Simulation summary

compound  space group  system  functional  remark  result  experiment
InAlPSb  R3m  -  LDA  without LO-TO splitting  maximum zone-center phonon frequency (no LO-TO splitting) 417 1/cm  -
V3W4N7  P3m1  -1.6% uniaxial strain along [0001]  PBEsol  -  DOS within ~0.4 eV of E_F 0.414 states/eV per atom; total energy per atom referenced to zero strain 5.740 meV atom⁻¹; uniaxial stress (+ tensile, − compressive) -12.10 GPa  -
In3Ga2AlAs6  P3m1  -  r2SCAN  -  v_t (polycrystal) 2.585 km s⁻¹; θ_D from elastic constants 290.5 K  -
CsCl-type CsH  Pm-3m  +2.25% shear strain between [110] and [001]  PBE  -  mean nearest-neighbour distance 3.306 Å; shortest Cs–neighbor distance in the first coordination shell 3.306 Å; maximum first-shell Cs–neighbour separation r_max 3.377 Å  -
Ta2TiCN2  Amm2  -  PET-MAD-S 1.6 (machine-learned potential)  -  mean atomic volume 11.4 Å3/atom  -
ordered Ga0.5In0.5N  R-3m  -  PBEsol  without LO-TO splitting  maximum zone-center phonon frequency (no LO-TO splitting) 562 1/cm  -
lanthanum aluminum oxide  I4/mcm  +2% biaxial strain in the (001) plane  PBE  -  mean atomic volume 11.4 Å3/atom  unstrained LaAlO3 (Pm-3m): volume 11.11 Å³/atom (diffraction)
VTiNbO6  Cm  +3% biaxial strain in the (001) plane, other dimensions held  MACE-MPA-0 (machine-learned potential)  -  total energy per atom referenced to zero strain 21.23 meV atom⁻¹; mean in-plane stress σ_∥ (positive = tensile) 8.615 GPa  -
germanium  -  -  CHGNet 0.3.0 (machine-learned potential)  -  mean atomic volume 23.9 Å3/atom  volume 22.64 Å³/atom (298 K, diffraction)
Pd3Sn  Pmmn  -  LDA  -  DOS within ~0.2 eV of E_F 0.371 states/eV per atom  -
Li2N2S3O3  C2  +2% uniaxial strain along [100]  r2SCAN  -  electron effective mass 2.11 m0  -
ordered Sc0.875Al0.125N  C2/m  +1% uniaxial strain along [010]  PBEsol  -  calculated VBM–CBM gap 0.00 eV  -
Co4HfZrSi4  Cmmm  +1.5% uniaxial strain along [010]  PBE  -  DOS within ~0.2 eV of E_F 0.517 states/eV per atom; total energy per atom referenced to zero strain 2.294 meV atom⁻¹; uniaxial stress (+ tensile, − compressive) 3.831 GPa  -
nickel monoxide  R-3m  +1.8% shear strain between [11-20] and [1-100]  PBE  -  net magnetization 0.00 μB/atom  -
TiSeS  Imma  -  PBEsol  -  density ρ 4.445 g/cm^3; mean nearest-neighbour distance 2.448 Å; a-axis length 6.887 Å; lattice parameter b 7.087 Å; c-axis length 9.730 Å; Ti-site bond length averaged over the 6 nearest neighbours 2.471 Å  -
MgCd2Se3  P3m1  P3m1 order with 33% unlike pairs  PBE  -  E_f -0.83 eV/atom  -